First-principles data

PET-OMat-S (machine-learned potential) gives YZrIr2Al (I-4m2) (+2.4% uniaxial strain along [001], other dimensions held) an E_strain of 7.655 meV/atom and an applied uniaxial stress (σ > 0 for tension) of 4.974 GPa.
hybrid DFT (HSE06) predicts that trigonal S1 Sn1 Te7 Zr3 (P3m1) has a calculated bandgap energy of 0.00 eV.
hybrid DFT (HSE06) gives monoclinic hafnium titanium oxide Hf3TiO8 (C2/m) ((001)-plane biaxial strain: -2.4%, cell clamped out of plane) a calculated bandgap energy of 4.46 eV.
vdW-DF2 predicts that hexagonal Ca-Cu-Zn compound CaCu2Zn3 (P6/mmm) has an electronic DOS in a window of about ±0.2 eV centered on the Fermi energy of 0.450 states/eV per atom.
r²SCAN+D3(BJ) predicts that trigonal Hf2 S2 Se4 Sn1 (P3m1) has a calculated bandgap energy of 0.68 eV.
SCAN+rVV10 predicts that hexagonal vanadium tungsten nitride VWN2 (P-62m) (remark: doubtful: it includes the strain energy of another functional's geometry) has an energy relative to the composition-weighted average of WN and VN in their P-6m2 forms of -101.0 meV/atom.
DFT (r2SCAN) predicts that cubic barium indium oxide BaIn2O4 (Fd-3m) (at 6 GPa) has a lowest zone-center optical phonon frequency (negative if imaginary) of 93.95 cm⁻¹, a mean high-frequency relative permittivity of 3.981, a directionally averaged long-wavelength refractive index of 1.995 and an optical birefringence (extraordinary minus ordinary) of 0.000.
AM05 predicts that Na2GeBr2Cl2 (Cmmm) (remark: doubtful) has a mean high-frequency relative permittivity of 3.491 and a directionally averaged long-wavelength refractive index of 1.868.
PBEsol+DMFT predicts that hexagonal Mo-Al compound MoAl5 (P-62m) has a highest long-lived on-site d-electron moment in the paramagnetic (PM) phase of 0.192 Bohr magnetons, a largest instantaneous d-shell moment m_inst of 1.728 Bohr magnetons and a quasiparticle mass enhancement factor m*/m_b of 1.089.
hybrid DFT (HSE06) gives cubic aluminum indium nitride Al3InN4 (P-43m) (remark: doubtful: it includes the strain energy of another functional's geometry) an energy relative to the composition-weighted average of AlN and InN in their F-43m forms of 58.73 meV/atom.
TPSS gives VIrO4 (Cmmm) (remark: doubtful: it includes the strain energy of another functional's geometry) a formation enthalpy of -1.54 eV/atom.
hybrid DFT (HSE06) predicts that rhombohedral Hf-Mg compound Hf3Mg2 (R-3m) has a calculated bandgap energy of 0.00 eV.
SCAN gives hexagonal As1 Pt2 Te1 (P-6m2) an electronic DOS in a window of about ±0.2 eV centered on the Fermi energy of 0.604 states/eV per atom and an average electron speed at the Fermi level of 5.579 10⁵ m/s.
rev-vdW-DF2 gives hexagonal PtO2 (platinum(IV) oxide) (P63mc) a lowest zone-center optical phonon frequency (negative if imaginary) of 31.12 cm⁻¹, a mean κ_lat (T = 300 K) of 250.7 W/mK, a lattice thermal conductivity κ_⊥ (normal to c) at 300 K of 374.3 W/mK and a Tr(κ_L)/3 at 300 K with zero isotopic mass variance of 267.6 W/mK.
DFT (PBEsol) gives hexagonal Ta-Ru compound TaRu3 (P63/mmc) a ρ of 14.03 g/cc, a mean nearest-neighbour (NN) spacing of 2.690 Å, an a-axis lattice constant of 5.524 Å, a cell length c of 4.338 Å and an average nearest-neighbor distance at the 12-coordinate Ta site of 2.729 Å.
Experiment gives MgGeN2 (Pna21) a band gap of 4.28 eV (film, optical transmittance). EV93 predicts that rhombohedral MgGeN2 (magnesium germanium nitride) (R-3m) has a calculated smallest direct gap of 3.319 eV.